ordered Ta0.5Nb0.5Si2 in #3
functional: PET-MAD-S 1.6 (machine-learned potential)
remark: without LO-TO splitting
highest Γ-point phonon frequency: 390 cm-1

InGa2N3 in #20
functional: r2SCAN meta-GGA
density: 6.480 g cm⁻³
mean nearest-neighbour (NN) spacing: 1.987 angstrom
length of lattice vector a: 4.684 angstrom
length of lattice vector b: 13.90 angstrom
unit-cell edge length c: 4.665 angstrom

FeCoNi2 in F-43m
functional: DFT (PBE)
D(E) averaged from about 0.2 eV below to about 0.2 eV above EF: 1.051 states/eV per atom
average Fermi velocity: 2.401 10⁵ m/s
near-EF spin polarization: -66.74 %
maximum local spin moment: 2.639 Bohr magnetons

Ti4Cu5Ni in P4/mmm
functional: MACE-MPA-0 (machine-learned potential)
C11: 132.9 GPa
C12: 138.0 GPa
C13: 116.5 GPa
C33: 131.6 GPa
C44: 67.49 GPa

ScGa3O6 in R3
functional: DFT (PBE)
density: 5.496 g cm⁻³
mean nearest-neighbour (NN) spacing: 1.967 angstrom
length of lattice vector a: 5.142 angstrom
unit-cell edge length c: 13.86 angstrom
⟨d⟩ from the Ga site to its 6 NNs: 2.041 angstrom

TiPdAlAs in #31, +0.8% axial strain in the [010] direction
functional: DFT (PBE)
D(E) averaged from about 0.2 eV below to about 0.2 eV above EF: 0.638 states/eV per atom
strain energy: 0.326 meV atom⁻¹
σ (uniaxial, tension positive): 0.829 GPa

TiVSn2S8 in #12
functional: DFT-LDA
D(E) averaged from about 0.4 eV below to about 0.4 eV above EF: 0.427 states/eV per atom
near-EF spin polarization: 30.00 %
maximum local spin moment: 0.801 Bohr magnetons

HfO2 in P42/nmc, -2.4% biaxial strain in the (100) plane
functional: DFT (PBEsol)
cell volume per atom: 10 A^3/atom
observed: unstrained HfO2 (P21/c): volume = 11.53 Å³/atom (diffraction)

ScAu2 in #139
functional: LAK
D(E) averaged from about 0.2 eV below to about 0.2 eV above EF: 0.328 states/eV per atom
average Fermi velocity: 6.236 10⁵ m/s

IrCo3 in #187, +2% (0001) biaxial strain
functional: WC
calculated band gap Eg: 0.0 eV

cubic Li3Bi in #225, -2.25% [111] uniaxial strain, lateral dimensions fixed
functional: LDA (VWN)
directional harmonic mean hole mass ⟨1/mh*⟩⁻¹: 0.188 m_0

HfW2TiO8 in #65, +1% axial strain in the [001] direction
functional: r2SCAN meta-GGA
calculated band gap Eg: 0.0 eV

CsPbF3 in #140
functional: DFT-LDA
remark: doubtful: it includes the strain energy of another functional's geometry
energy per atom referenced to the Pm-3m structure: -12.26 meV atom⁻¹

B2Al2N3P in Pm
functional: DFT (PBEsol)
directional harmonic mean hole mass ⟨1/mh*⟩⁻¹: 0.388 m_0
shear modulus (VRH average): 110.1 GPa
Hill-averaged Young's modulus: 279.7 GPa
VRH Poisson's ratio: 0.270
longitudinal sound velocity vl (polycrystalline): 10.51 km s⁻¹

RuSi2 in Fm-3m
functional: rSCAN
D(E) averaged from about 0.2 eV below to about 0.2 eV above EF: 0.706 states/eV per atom
average Fermi velocity: 5.927 10⁵ m/s

ordered Mg0.5Zn0.5O in #166
functional: DFT (PBE)
calculated Eg^dir: 3.245 eV
observed: Mg0.5Zn0.5O (alloy, P63mc): band gap = 4.5 eV (film)